Calculated properties

We ran r2SCAN on the (0001) surface of Sc2AuZn16 (R3m) and found that its molecular CH$_{4}$ adsorption energy (DFT, r2SCAN) is -0.11 eV.

We ran HSE06 on Mn$_{3}$Li$_{2}$O$_{7}$ (P$\bar{1}$, triclinic) and found that its calculated E$_{g}$ (direct) is 3.56 eV.

When a Co$_{4}$Mn$_{3}$Ge(001) slab (I4/mmm, tetragonal) is calculated with RPBE, the RPBE ΔE$_{ads}$(*H) is -0.46 eV, the RPBE adsorption energy of OH is -0.36 eV and the energy of adsorption of H minus that of OH using the Hammer–Hansen–Nørskov revised PBE (RPBE) functional is -0.09 eV.

When potassium hafnium fluoride (C2/c, monoclinic) is calculated with a fit to the RPA's screening (on r2SCAN's bands), the range-separation parameter is 1.47 Å⁻¹.

When a Nb$_{3}$Sb$_{5}$O$_{15}$(010) slab (Pnc2, orthorhombic) (atoms: as cut) is calculated with r2SCAN+rVV10, the semi-local DFT ionization potential (IP) is 7.48 eV and the CBM depth below vacuum (semi-local functional) is 5.48 eV.

We ran PBEsol on DyPt2In (P63/mmc) and found that its compression modulus is 141 GPa.

We ran r2SCAN on SnCdAsP (I2$_{1}$2$_{1}$2$_{1}$, orthorhombic) and found that its atomic volume is 26.9 Å^3/atom.

When ilmenite-type magnesium metastannate (ion: Cu, by: interstitial, directions: 1) is calculated with r2SCAN (on a learned potential's structures, which DFT didn't relax again where its forces were small, with any size correction from that potential's own relaxations), the interstitial Cu migration barrier along the lowest-energy path is 1.127 eV.

When the (10-11) surface of Fe3AlC (R-3m) is calculated with r2SCAN, the adsorption energy E$_{ads}$ of O at the r2SCAN level is -0.80 eV, the adsorption energy E$_{ads}$ of N at the r2SCAN level is -0.55 eV and the r²SCAN adsorption energy difference ΔE_N* − ΔE_O* is 0.247 eV.

We ran r2SCAN+rVV10 on the (001) surface of KSbP2S6 (P21) and found that its surface formation energy is 0.29 J m-2.

When an Ir$_{2}$Fe(001) slab (Immm, orthorhombic) is calculated with r2SCAN, the work function is 4.28 eV.

We ran r2SCAN on a Fe$_{7}$Ge(101) slab (I4/mmm, tetragonal) and found that its surface formation energy is 2.13 J m-2.

When chalcopyrite MgGeSb$_{2}$ is calculated with r2SCAN+rVV10, the mass density is 4.55 g/cm^3, the energy above the convex hull of competing phases is 94 meV atom⁻¹ and the cohesive energy E$_{c}$ is 2.98 eV/atom.

As measured, CdGeO3 (C2/c) has a volume of 13.41 Å³/atom (diffraction). When ilmenite-type cadmium metagermanate is calculated with r2SCAN, the atomic volume is 11.3 Å^3/atom.

When the (110) surface of Pd6Si (Cmcm) is calculated with r2SCAN, the surface formation energy is 1.46 J m-2.

When Co$_{2}$Mg$_{3}$Nd$_{4}$ (P2/m, monoclinic) (compare: elements) is calculated with LDA (remark: 4f moments left out), the maximum local magnetic moment (LDA) is 0.00 Bohr magnetons.